At the r2SCAN+rVV10 level, Mo₂CuAl (space group P4/mmm) shows a volume of 14.3 Å³/atom.
According to LDA, GaAl2BP4 (space group Amm2) has a volume of 17.6 Å³/atom.
At the PET-OMAD-S (machine-learned potential) level, ScZrV₂P₂ (space group I4mm) shows a volume of 14.9 Å³/atom.
When IrGe (Pnma) is measured, the volume is 15.37 Å³/atom (diffraction). At the HISS level, IrGe (space group P6₃/mmc) shows a volume of 15.8 Å³/atom.
At the BLYP level, Ca₂Cu₂PAs (space group P6̄m2) (+1.6% [11̄00] uniaxial strain) shows a volume of 20.6 Å³/atom.
At the vdW-DF-cx level, In₂B₂N₂SbAs (space group Cm) shows a volume of 16.4 Å³/atom.
At the HISS level, WRhCu₄ (space group F4̄3m) shows a volume of 12.2 Å³/atom.
Experiment gives CuAu (P4/mmm) a volume of 14.39 Å³/atom (diffraction). At the optB86b-vdW level, CuAu (space group P6/mmm) shows a volume of 16.5 Å³/atom.